{"compound": "monoclinic tetraarsenic pentasulfide (As₄S₅)", "space_group": "P2₁/m, monoclinic", "method": "optB88-vdW", "computed band gap [eV]": 1.7}
{"compound": "rhombohedral Bi₂AuGa", "space_group": "R3m, rhombohedral", "method": "SevenNet-l3i5 (machine-learned potential)", "remark": "without LO-TO splitting", "top zone-centre optical mode [1/cm]": 162}
{"compound": "trigonal TaBrCl", "space_group": "P3m1, trigonal", "method": "rVV10", "second-order elastic constant C13 [GPa]": 13.48, "second-order elastic constant C33 [GPa]": 45.17, "second-order elastic constant C44 [GPa]": 3.57, "Poisson's ratio from the Hill-averaged bulk and shear moduli": 0.401}
{"compound": "orthorhombic Ti₂ZrO", "space_group": "Cmmm, orthorhombic", "method": "r2SCAN+rVV10+SOC", "average volume per atom [Å3/atom]": 15}
{"compound": "BeAg2Br4", "space_group": "I-42m", "method": "PET-OMAD-S (machine-learned potential)", "second-order elastic constant C44 [GPa]": 7.06, "Poisson's ratio from the Hill-averaged bulk and shear moduli": 0.383, "longitudinal sound velocity vl (polycrystalline) [km s⁻¹]": 2.220, "transverse elastic wave velocity in the polycrystal [km s⁻¹]": 0.967, "θD^el [K]": 106.8}
{"compound": "orthorhombic AuNb", "space_group": "Cmme, orthorhombic", "method": "PBEsol", "lowest optical phonon frequency at Γ (imaginary shown as negative) [1/cm]": 44.26}
{"compound": "trigonal GaIn₂N₃", "space_group": "P3̄m1, trigonal", "system": "-0.75% axial strain in the [0001] direction", "method": "TASK", "remark": "doubtful: the run may have ended in a false, metastable or unconverged electronic or spin state", "computed smallest direct gap [eV]": 1.588}
{"compound": "β-gallium oxide", "space_group": "C2/m, monoclinic", "system": "biaxially strained by -2% in the (001) plane", "method": "r²SCAN", "static dielectric constant κ": 11, "measured": "unstrained Ga2O3 (β, monoclinic, C2/m): static permittivity 10"}
{"compound": "trigonal AlGa₂P₃", "space_group": "P3m1, trigonal", "method": "r2SCAN0", "computed band gap [eV]": 3.1}
{"compound": "monoclinic Zr₅Ti", "space_group": "C2/m, monoclinic", "method": "PBEsol", "lowest optical phonon frequency at Γ (imaginary shown as negative) [1/cm]": -42.71}
{"compound": "tetragonal W₃Ta₂Mo", "space_group": "P4/mmm, tetragonal", "method": "r2SCAN+SOC", "average volume per atom [Å3/atom]": 16}
{"compound": "tetragonal BiRbFr₂H₅F", "space_group": "I4mm, tetragonal", "method": "N12", "average volume per atom [Å3/atom]": 24}
{"compound": "cubic AlTiSc₂", "space_group": "Fm3̄m, cubic", "method": "PBEsol", "K0 [GPa]": 79}
{"compound": "Li2O", "space_group": "Pnma", "system": "+1.2% biaxial strain in the (001) plane", "method": "PBEsol", "remark": "without LO-TO splitting", "top zone-centre optical mode [1/cm]": 660, "measured": "unstrained Li2O (antifluorite, Fm-3m): highest zone-centre phonon 520 cm⁻¹ (powder, Raman spectroscopy)"}
{"compound": "orthorhombic lutetium niobate (LuNbO₄)", "space_group": "Cmcm, orthorhombic", "method": "HISS", "computed band gap [eV]": 6.6}
{"compound": "orthorhombic silver aluminate (AgAlO₂)", "space_group": "Pna2₁, orthorhombic", "method": "r2SCAN+D4", "computed smallest direct gap [eV]": 1.492}
{"compound": "BaSnO3", "space_group": "R-3", "method": "HSE06", "computed band gap [eV]": 4.5, "measured": "BaSnO3 (cubic perovskite, Pm-3m): band gap 2.97 eV (single crystal, 300 K, STEM-EELS)"}
{"compound": "tetragonal FeRuSrB₂", "space_group": "I4̄m2, tetragonal", "method": "LDA", "D(E) averaged from about 0.2 eV below to about 0.2 eV above EF [states/eV per atom]": 0.690, "spin polarisation in the vicinity of the Fermi level [%]": -20.73, "largest atomic spin magnetic moment [Bohr magnetons]": 1.113}
{"compound": "tetragonal InZnZr₂", "space_group": "I4/mmm, tetragonal", "method": "MACE-MPA-0 (machine-learned potential)", "enthalpy of formation [eV atom⁻¹]": -0.3}
{"compound": "tetragonal BiAg₃S₄", "space_group": "I4̄2m, tetragonal", "method": "MS1", "average volume per atom [Å3/atom]": 25}
{"compound": "rhombohedral V₃TiO₆", "space_group": "R3, rhombohedral", "method": "PET-OMat-S (machine-learned potential)", "K0 [GPa]": 188}
{"compound": "HfTaSi2CGe3", "space_group": "Cm", "method": "r²SCAN", "remark": "without LO-TO splitting", "top zone-centre optical mode [1/cm]": 807}
{"compound": "orthorhombic bismuth selenochloride (BiSeCl)", "space_group": "Pmmn, orthorhombic", "method": "LDA", "average volume per atom [Å3/atom]": 28}
{"compound": "tetragonal CuRhAg₄", "space_group": "I422, tetragonal", "system": "constrained to the Mg₄RhCu lattice", "method": "PBEsol", "D(E) averaged from about 0.2 eV below to about 0.2 eV above EF [states/eV per atom]": 0.488}
{"compound": "rhombohedral Zn₂CdMg₂Te₅", "space_group": "R3m, rhombohedral", "method": "MS0", "harmonic mean of the directional hole effective masses [mₑ]": 0.341}
{"compound": "BeHgZn2S4", "space_group": "R3m", "method": "PBEsol", "remark": "doubtful", "mean electronic dielectric constant ε∞": 6.853, "long-wavelength refractive index n∞ averaged over polarisation directions": 2.618}
{"compound": "AuAlS2", "space_group": "Pccm", "method": "LDA", "remark": "doubtful: it relaxed to a cell whose proportions differ from the given one's by over 8%", "harmonic mean of the directional hole effective masses [mₑ]": 0.274, "E − E(R3̄m) [meV per atom]": 85.57}
{"compound": "orthorhombic CuSi", "space_group": "Immm, orthorhombic", "method": "r²SCAN", "lowest optical phonon frequency at Γ (imaginary shown as negative) [1/cm]": 87.26}
{"compound": "RbCdIrBr4Cl2", "space_group": "C2", "method": "TM", "me* [mₑ]": 2.37}
{"compound": "tetragonal HgRbCsGeSe₄", "space_group": "I4̄, tetragonal", "method": "PET-OMAD-S (machine-learned potential)", "remark": "doubtful: the cell and its end members may not have kept one structure", "energy relative to the composition-weighted average of Rb₂HgGeSe₄ and Cs₂HgGeSe₄ in their I4̄ forms [meV per atom]": 9.185}
{"compound": "tetragonal GaCd₂NaS₄", "space_group": "I4̄2m, tetragonal", "method": "r2SCAN+D3(BJ)", "me* [mₑ]": 0.21}
{"compound": "WCu3", "space_group": "Pm-3m", "method": "r²SCAN", "average volume per atom [Å3/atom]": 13}